Crystal, Symmetry, System, Functional, Remark, Result, experiment
O1 V2, P-3m1, on the lattice of Ti2O, MS-B86bl, -, mean density of states in a window of roughly ±0.2 eV centred on EF 1.356 states/eV per atom; average Fermi velocity 2.528 10⁵ m/s, -
Pt1 Te1, R-3m, -0.8% biaxial strain in the (0001) plane, LDA (VWN), -, calculated band gap 0.00 eV, "unstrained Pt1 Te1 (R-3m): band gap 0 eV (a metal, no gap)"
Ba2EuCaMg2, I4/mmm, -, PBEsol, not the ground state, net magnetization 1.29 μ_B/atom, -
kesterite CuAgZnSnS4, -, -, CHGNet 0.3.0 (machine-learned potential), -, max. Γ phonon freq. (computed cell) 271.0 cm^-1; excess enthalpy over a mechanical mixture of I-42m Cu2ZnSnS4 and I-42m Ag2ZnSnS4 -0.184 meV per atom, -